DFT results

Within RPBE, a freestanding sheet of MoS2 is found to have an EA of 4.19 eV. The (0 1 0) face of InGaAl2N4 (Cm, No. 8) (4.8 Å thin film) was studied in PBE+D3(BJ), where its EA equals 4.19 eV. The (0 1 0) face of In2GaAs2Sb (Cm, No. 8) (4.3 Å thin film) was studied in DFT-PBEsol, where its EA equals 3.74 eV. Within DFT-HSE06, a film, in (001) orientation, of PbTe (approximately 10 Å thick, with Sn on the outermost Pb sites) (remark: doubtful: the step to a band edge, which was taken from another method's bands, may not hold here) is found to have an EA of 3.77 eV. Within DFT-r2SCAN, a sheet of Hf3S5Se (R3) (3 layers) is found to have an EA of 5.11 eV. A sheet of La2GeBr2 (R-3m) (1 layer) was studied in PBE0@PBE, where its EA equals 3.76 eV. The (1 1 0) face of ScGaAlN3 (I4mm, No. 107) (8.6 Å thin film) was studied in DFT-PBEsol, where its EA equals 2.61 eV. Within DFT-PBEsol, the (100) surface of InAl2PAs2 (I-4m2) (8.1 Å film) is found to have an EA of 4.26 eV. The (010) surface of Ga2AlAs3 (Imm2) (18.1 Å film) was studied in r2SCAN+D3(BJ), where its EA equals 4.20 eV. A freestanding sheet of ordered In0.5Ga0.5Se (P63mc, No. 186) (1L) was studied in PBE+D3(BJ) (remark: doubtful), where its EA equals 4.45 eV. Within DFT-PBEsol, the (1 1 0) face of zinc-blende SnC (7.1 Å thick hydrogen-passivated film) is found to have an EA of 2.47 eV. A freestanding sheet of monoclinic GaTe (C2/m, No. 12) (2-layer stack) was studied in DFT (LDA), where its EA equals 3.81 eV. Within HSE06@PBE, the (0 0 1) face of monoclinic InTaO4 (7.8 Å thin film) is found to have an EA of 3.51 eV. An aluminum-on-lead substitution (Al_{Pb}) in a sheet of PbO (25% Al doping) was studied in DFT-PBEsol (remark: doubtful), where its EA equals 2.15 eV. The (11-20) surface of Al3InAsSb3 (R3m) (8.7 Å film) was studied in DFT-r2SCAN, where its EA equals 4.06 eV. Within DFT-r2SCAN, a tin-on-antimony substitution (Sn_{Sb}) in a sheet of MnSb2F12 (25% Sn doping) (remark: doubtful) is found to have an EA of 8.97 eV. The (010) surface of HfSiO4 (Cmmm) (6.6 Å film) was studied in DFT-PBE, where its EA equals 5.15 eV. A freestanding sheet of Ti3SnS8 (P-3m1, No. 164) (2-layer stack) was studied in r2SCAN+rVV10, where its EA equals 6.37 eV. The (11-20) face of GaAlB2N4 (P3m1, No. 156) (4.3 Å thin film) was studied in DFT (LDA), where its EA equals 3.71 eV. Within HSE06@PBE, a freestanding sheet of Sb2Se3 (Pnma, No. 62) (2-layer stack) is found to have an EA of 4.05 eV. As measured, Sb2Se3 (Pnma) has an electron affinity of 4.15 eV. The (1 0 0) face of Ga3As2Sb (Imm2, No. 44) (4.1 Å thin film) was studied in DFT-PBEsol, where its EA equals 3.82 eV. Within PBEsol+D3(BJ), a sheet of InSe (R3m) (1 layer) is found to have an EA of 4.42 eV. As measured, InSe (layered, R3m) has an electron affinity of 4.45 eV (few layers). Within PBE+D3(BJ), a freestanding sheet of Pt2S2SeTe (P3m1, No. 156) (1L) (remark: doubtful) is found to have an EA of 5.50 eV. The (110) surface of chalcopyrite ZnSiAs2 (I-42d) (4.0 Å film) was studied in HSE03, where its EA equals 4.18 eV.